Simulation summary

formula & symmetry & system & theory & remark & result & expt. \\
\hline
zinc-blende zirconium carbide & F$\bar{4}$3m & - & PET-OMAD-S (machine-learned potential) & - & shear modulus (Hill average) 42.74 GPa; Young's modulus (Hill average) 117.0 GPa; elastic constant C11 187.3 GPa; elastic constant C12 129.7 GPa; elastic constant C44 55.66 GPa & ZrC (Fm-3m): shear modulus = 173 GPa (298 K); ZrC (cubic, Fm-3m): Young's modulus = 410 GPa \\
VHfZrNbO8 & I-4 & at 6 GPa & DFT-PBEsol & - & magnetic moment 0.17 μB/atom & - \\
Li$_{2}$PdIn & F$\bar{4}$3m & on the lattice of Li2PdAl & AM05 & - & calculated band gap 0.00 eV & - \\
cubic calcium titanate & Pm$\bar{3}$m & -1% biaxial strain in the (001) plane & DFT-PBE & - & volume 11.5 Å³/atom & unstrained CaTiO3 (Pnma): volume = 11.18 Å³/atom (298 K, diffraction) \\
gallium phosphide & - & - & GW (G0W0@LDA) & - & calculated smallest direct gap 2.311 eV & smallest direct gap = 2.78 eV (298 K, at zone centre) \\
PbSrZr$_{2}$O$_{6}$ & P4/mmm & - & DFT (LDA) & - & volume 13.9 Å³/atom & - \\
ZrMoN$_{2}$ & P$\bar{3}$m1 & - & DFT-PBE & doubtful: it includes the strain energy of another functional's geometry & formation energy -0.83 eV/atom & - \\
Li2CoC2O6 & Fdd2 & - & DFT (r2SCAN) & - & magnetic moment 0.00 μB/atom & - \\
HfPtS4 & P2/m & +1.5% biaxial strain in the (100) plane & PBE+D3(BJ) & - & calculated band gap 0.55 eV & - \\
ordered WS$_{1.5}$Te$_{0.5}$ & Pmc2$_{1}$ & -1.2% uniaxial strain along [100] & PBE+D3(BJ) & without LO-TO splitting & highest zone-center phonon 414 cm-1 & - \\
Y2HfTiO7 & C2/m & C2/m order with 0% unlike pairs & DFT-PBE & - & density 4.948 g/cm³; mean distance to the nearest neighbour 1.959 Å; lattice constant a 11.67 Å; lattice constant b 9.514 Å; lattice constant c 6.853 Å; β of the conventional cell 114.4 ° & - \\
PtAu & P-6m2 & +1% uniaxial strain along [0001] & MS2 & - & density of states within about 0.2 eV of the Fermi level 0.495 states/eV per atom; mean Fermi velocity 7.482 10⁵ m/s; energy relative to the unstrained cell 1.165 meV/atom; uniaxial stress, positive in tension 2.144 GPa & - \\